Simulation summary

breyite (CaSiO₃) was studied in HSE06, where its computed electronic band gap equals 6.59 eV. Within r²SCAN, TaSbO₄ (P1̄, triclinic) is found to have a computed electronic band gap of 2.98 eV. In the lab, TaSbO4 (Pna21) shows a band gap of 3.7 eV (powder, diffuse reflectance). Within DD-RSH-CAM with spin-orbit coupling, Ca6N3I2Br (P-3m1) is found to have a computed electronic band gap of 3.80 eV. AlPO₄ (I4̄, tetragonal) was studied in DD-r2SCANH, where its computed electronic band gap equals 10.88 eV. Experimentally, AlPO4 (phase not stated) has an optical gap of 8.1 eV. Within DD-r2SCANH with spin-orbit coupling, double perovskite Ca₂ScTaO₆ is found to have a computed electronic band gap of 6.35 eV. the gallium sulfide GaS (R3̄m, rhombohedral) was studied in DD-r2SCANH with spin-orbit coupling, where its computed electronic band gap equals 2.85 eV. When GaS (3-layer polytype, R-3m) is measured, the band gap is 2.55 eV (film, room-temperature photoluminescence). the Ba-Pt-Au compound Ba₂PtAu (Amm2, orthorhombic) was studied in r²SCAN, where its computed electronic band gap equals 0.00 eV. Within r²SCAN, the indium tungsten oxide In₆WO₁₂ (R3̄, rhombohedral) is found to have a computed electronic band gap of 2.70 eV.